Calculated properties

| compound | space group | system | method | remark | result | lab value |
|---|---|---|---|---|---|---|
| Sc4SiO8 | C2/m | - | DFT (r2SCAN) | - | avg. NN distance at the Si site (6 neighbors) 1.856 Å | - |
| NaBO2 | C2/c | - | HSE06+D3 | - | ρ_calc 2.587 g/cc; mean nearest-neighbour distance 1.668 Å; lattice parameter a 6.214 Å; lattice constant b 8.172 Å; length of lattice vector c 3.985 Å; angle between the a and c axes of the conventional cell 123.4 degrees | NaBO2 (R-3c): density = 2464 kg/m³ (298 K) |
| BaB2GeO6 | R-3 | uniaxially strained by +0.75% along [0001] | DFT-PBEsol | without LO-TO splitting | ω_max(Γ) 1222 cm-1 | - |
| ZnCs2Cl3F2 | Amm2 | - | DFT (r2SCAN) | - | ρ_calc 3.611 g/cc; mean nearest-neighbour distance 2.394 Å; lattice parameter a 4.282 Å; lattice constant b 9.469 Å; length of lattice vector c 10.79 Å; nearest-neighbor distance averaged over F atoms 2.032 Å | - |
| NiAg4 intermetallic | I4/m | - | EAM (force field) | - | modulus of rigidity (Hill average) 36.38 GPa; modulus of elasticity (Hill average) 98.80 GPa; C11 153.6 GPa; C12 86.63 GPa; C13 105.6 GPa; C33 141.8 GPa | - |
| 3R-MoS2 | R3m | - | PET-MAD-S 1.6+D3(BJ) (machine-learned potential) | - | atomic volume 18 Å3/atom | volume = 17.61 Å³/atom (diffraction) |
| In5P4Sb | Cm | - | hybrid DFT (HSE06) | - | atomic volume 27 Å3/atom | - |
| potassium lanthanum bismuth telluride K2LaBiTe4 | P2/m | - | mTASK | - | electron effective mass m* 0.38 m0 | - |